Compound, Symmetry, Case, Functional, Remark, Result, experiment
Li5AgCl6, C2/m, +2% biaxial strain in the (010) plane, PET-OMAD-S+D3(BJ) (machine-learned potential), -, ΔE vs. the undeformed cell 3.145 meV per atom; average in-plane stress (tensile positive) 1.521 GPa, -
In3GaP4, P-43m, -, PW91, -, computed Eg^dir 0.588 eV, "In0.75Ga0.25P (P63mc): band gap 1.6 eV (nanostructure, 10 K, photoluminescence assigned to band-to-band emission)"
copper aluminium ditelluride (CuAlTe2), -, "free-standing 2D crystal, uniaxial ΔL/L0 = +1.5% along the in-plane direction orthogonal to a shortest lattice vector", optB88-vdW, -, ΔE vs. the undeformed cell 1.202 meV per atom; uniaxial stress as force per unit width (positive for tension) 0.750 N/m, -
Cs2TaNbO6, Pmm2, -, SevenNet-l3i5 (machine-learned potential), without LO-TO splitting, highest phonon wavenumber at q = 0 (without LO–TO splitting) 862 1/cm, -
CaCdZn4O6, Cm, -, DFT (PBE), -, crystal density 5.088 g cm⁻³; average nearest-neighbour interatomic distance 2.025 Å; cell length a 12.48 Å; unit-cell parameter b 3.416 Å; c-axis length 8.072 Å; lattice angle β of the conventional cell 104.7 °, -
Pt2AgCu5, Cmmm, -1.5% biaxial strain in the (010) plane, DFT (PBEsol), -, cell length a 7.122 Å; unit-cell parameter b 7.753 Å; c-axis length 3.732 Å; crystal density 13.15 g cm⁻³; average nearest-neighbour interatomic distance 2.570 Å; shortest Ag–neighbor distance in the first coordination shell 2.594 Å, -
InAl3N4, Pm, -, DFT (PBEsol), -, computed bandgap 1.96 eV, -
ScInSe2Te, -, free-standing 2D crystal, DFT (PBE), -, "average nearest-neighbour interatomic distance 2.776 Å; out-of-plane distance between the outermost atoms 6.589 Å; cell length a 4.012 Å; ⟨dNN⟩ (In site, 6-fold coordination) 2.840 Å", -
monoclinic cobalt monogermanide, -, under biaxial strain of +1.6% in the (001) plane, DFT-LDA, -, cell length a 11.62 Å; unit-cell parameter b 3.731 Å; c-axis length 4.776 Å; crystal density 8.564 g cm⁻³; average nearest-neighbour interatomic distance 2.358 Å; shortest Co–neighbor distance in the first coordination shell 2.347 Å, "CoGe (C2/m): a = 11.65, b = 3.807, c = 4.945 Å (on the paper's own axes); unstrained CoGe (Ni3Sn4 type, C2/m): density 8.24 g/cm³ (pycnometric)"
Sr2TiSnO6, P4/mmm, sheared by +2.25% between the [001] and [100] axes, PET-OMAD-S+D3(BJ) (machine-learned potential), -, ΔE vs. the undeformed cell 1.874 meV per atom; shearing stress 2.163 GPa, -
OsFeSb3As, Pm, "uniaxially strained by +3% along [010], zero transverse strain", DFT (PBE), -, DOS near EF (about ±0.2 eV) 0.435 states/eV per atom; ΔE vs. the undeformed cell 11.07 meV per atom; longitudinal stress in uniaxial tension (+) or compression (−) 4.846 GPa, -
MgZnO2, P3m1, P3m1 order with 33% unlike pairs, vdW-DF-C09, doubtful: it includes the strain energy of another functional's geometry, formation energy per atom -2.24 eV atom⁻¹, -
Ag2I3, R-3c, at a pressure of 2 GPa, DFT (PBE), -, cell volume per atom 31.0 A^3/atom, -
V2IrNiSi2, R3m, -, PET-OMat-S (machine-learned potential), -, cell volume per atom 14.8 A^3/atom, -
MnZnPCl, -, sheet, HSE03, not the ground state; doubtful, ionisation energy 4.88 eV, -
Li2CdSn, P-6m2, -, DFT-LDA, doubtful: it includes the strain energy of another functional's geometry, formation energy per atom 0.00 eV atom⁻¹, -